Simulation summary

W3S3TeSe2 [Cm], sheet, 2 layers | rev-vdW-DF2 | calculated band gap: 0.6 eV
ordered InSbS1.5Te1.5 [Cm], 2D form, 2L | PBE0@PBE | calculated band gap: 1.2 eV
AlGaO3 [R-3] | HSE06@PBE | calculated band gap: 5.9 eV; vs measured: AlGaO3 (alloy, R-3c): band gap = 6.45 eV (film, XPS energy-loss onset)
ordered GaSe0.75S0.25 [Cm], 2D form, 2L | rVV10 | calculated band gap: 1.2 eV
AgAl [R-3m], (10-11) surface, 5.1 Å thick film | r2SCAN | calculated band gap: 0.0 eV
ordered In0.5Ga3Al1.5SbP6 [C2] | r2SCAN | calculated band gap: 0.0 eV
BiSbSn2O7 [Imma] | LAK | calculated band gap: 2.5 eV
AsPS3 [P21/c], sheet, 2 layers | HSE06@PBE | calculated band gap: 2.7 eV
Pt3Te2SSe3, 2D form | PBEsol | calculated band gap: 1.2 eV
Sb2OTe2 [C2/m] | r2SCAN+rVV10 | calculated band gap: 0.0 eV
cubic SrSnO3 [Pm-3m] | HSE06@PBE | calculated band gap: 2.8 eV; vs measured: SrSnO3 (Pnma): band gap = 4.16 eV
Y2O3 [P-421c], (001) surface, 11.7 Å film | optB88-vdW | calculated band gap: 2.6 eV; vs measured: bulk Y2O3 (Ia-3): band gap = 5.6 eV (approximate)
ordered Nb0.5Ta0.5Co3 [P4/mmm] | PBE | calculated band gap: 0.0 eV
ordered Sn0.5Ge0.5O2 [P21/c], (001) surface, 10.2 Å thick film | LDA | calculated band gap: 0.8 eV
LiC6 [P6/mmm], (10-10) surface, 14.9 Å film | optB88-vdW | calculated band gap: 0.0 eV; vs measured: bulk LiC6 (P6/mmm): band gap = 0 eV (a metal, no gap)
PbZnSSe [P63mc], (10-10) surface, 6.8 Å thick film | PBE | calculated band gap: 2.0 eV
Co2Cu [P2/m], (001) surface, 18.2 Å film | r2SCAN | calculated band gap: 0.0 eV
ordered Sn0.5Si0.5S2 [I-4] | HSE06 | calculated band gap: 3.3 eV
β-GaS [P63/mmc] | PBE0@PBE | calculated band gap: 2.9 eV; vs measured: band gap = 2.59 eV (beta polytype, hexagonal, 77 K)
InSe [Pnnm] | LAK (remark: doubtful: the k-points may have missed a band edge, or a crossing of bands) | calculated band gap: 1.0 eV; vs measured: InSe (layered): band gap = 1.29 eV (indirect)
ordered Mg0.5Zn0.5O [Cmmm], (010) surface, 7.9 Å thick film | PBEsol | calculated band gap: 0.0 eV; vs measured: Mg0.5Zn0.5O (alloy): band gap = 4.5 eV (film, metastable solid solution)
Fe3Ni2 [C2/m] | PBEsol | calculated band gap: 0.0 eV
ordered InP0.5As0.5, (11-20)-oriented film, around 10 Å thick, {110} surface in the parent cubic setting, substitutional Sb on the outermost In sites | r2SCAN+D3(BJ) | calculated band gap: 0.0 eV
K2ZrF6 [C2/c] | HSE06 | calculated band gap: 8.1 eV
ScTlS2 [P63/mmc] | HSE06 | calculated band gap: 1.5 eV; vs measured: band gap = 1.51 eV (optical)
Mo3InTe3 [P63/m] | r2SCAN | calculated band gap: 0.0 eV; vs measured: band gap = 0 eV (a metal, no gap)
monoclinic HfO2 [P21/c], (001) surface, 5.2 Å thick film | PBE | calculated band gap: 4.3 eV; vs measured: bulk HfO2 (monoclinic, P21/c): band gap = 5.7 eV
HfTiO4 [P-421m], (100) surface, 9.3 Å film | LDA | calculated band gap: 3.0 eV; vs measured: HfTiO4 (orthorhombic, Pbcn): optical gap = 3.42 eV (film, annealed, indirect allowed transition, XPS Hf:Ti 0.38:0.62, optical absorption)
SiP [C2/m], sheet, 2 layers | LDA | calculated band gap: 1.2 eV; vs measured: bulk SiP (Cmc21): band gap = 1.71 eV
ordered Ge0.5Si0.5O2 [P21212], (010) surface, 7.0 Å thick film | HSE06 | calculated band gap: 4.5 eV
LiInTe2 [I4/mcm] | PBEsol | calculated band gap: 0.4 eV; vs measured: LiInTe2 (tetragonal, I-42d): band gap = 1.5 eV (direct)
ZnSnSb2, (110) film, about 9 Å thick, with As for the outermost Sb | HSE06@PBE | calculated band gap: 0.7 eV